Calculated properties

* Ta2PdAuAl2 (C2/m): GGA-PBEsol K0 196 GPa
* zincblende zinc monoselenide (F-43m, cubic): AFQMC K0 66 GPa; vs experiment: bulk modulus 62.4 GPa (zincblende)
* MgAgP (P4/nmm, tetragonal): LDA K0 95 GPa
* TiPtAl5 (P4/mmm, tetragonal): GGA-PBEsol K0 121 GPa
* CaLa2Te3 (P-3m1, trigonal): HSE K0 50 GPa
* Mn3Ir (Pm-3n, cubic): GGA-PBEsol (remark: not the ground state) K0 272 GPa
* RhCu2In (I-4m2): MACE-MPA-0 (machine-learned potential) K0 127 GPa
* TiPtS4 (P-3m1, trigonal): rVV10 K0 46 GPa
* ScPd2AgGa2 (P-3m1, trigonal): PET-OMat-S (machine-learned potential) K0 107 GPa
* Sr2ScO4 (I4/mmm): SevenNet-0 (machine-learned potential) K0 113 GPa
* La2W4SiGe3C2 (I4mm, tetragonal): PET-OMAD-S (machine-learned potential) K0 156 GPa
* CuGa2AsSe2 (I-4m2, tetragonal): PET-MAD-S 1.6 (machine-learned potential) K0 63 GPa
* Ta2MoWC2 (P3m1, trigonal): GGA-PBEsol K0 287 GPa
* NaGeSb (R3m, rhombohedral): SevenNet-l3i5+D3(BJ) (machine-learned potential) (remark: doubtful: it relaxed to a cell whose proportions differ from the given one's by over 8%) K0 25 GPa
* CsInSe (Cmcm): r²SCAN K0 22 GPa
* YO2 (C2/m, monoclinic): GGA-PBEsol K0 152 GPa
* Y2Cl2I3Br (P1, triclinic): PET-OMat-S+D3(BJ) (machine-learned potential) K0 10 GPa
* LiSr2AgP2 (P-6m2, hexagonal): BEEF-vdW K0 48 GPa
* Ti4NbVSi4 (P4/m, tetragonal): HSE K0 174 GPa
* magnesium germanium nitride (R3m, rhombohedral): PET-MAD-S 1.6 (machine-learned potential) K0 136 GPa
* Hf3TaC (Pm-3m, cubic): MACE-MPA-0 (machine-learned potential) K0 152 GPa
* α-mercury(II) sulfide: r²SCAN K0 18 GPa; vs experiment: bulk modulus 19.4 GPa (powder, high-pressure X-ray diffraction to 20 GPa)
* GaAlSb2 (P-4m2): GGA-PBEsol K0 53 GPa
* Ba2Ru4Ge2AsP (Amm2): HSE K0 74 GPa
* Nb3Zn2 (I4/mmm): HSE K0 127 GPa
* scandium sesquitelluride (R-3c, rhombohedral): GGA-PBEsol K0 52 GPa
* TaCuAl (Imma, orthorhombic): MACE-MPA-0 (machine-learned potential) K0 190 GPa
* AlGaSe5 (I-4, tetragonal): HSE K0 20 GPa
* LiScAuAl (F-43m, cubic): PET-MAD-S 1.6 (machine-learned potential) K0 90 GPa
* Au2InZn3 (P-4m2, tetragonal): MACE-MPA-0 (machine-learned potential) K0 63 GPa
* SOBr2 (P2_1/m, monoclinic): SevenNet-l3i5+D3(BJ) (machine-learned potential) K0 12 GPa
* MgMoRu2 (P4/mmm, tetragonal): GGA-PBEsol K0 184 GPa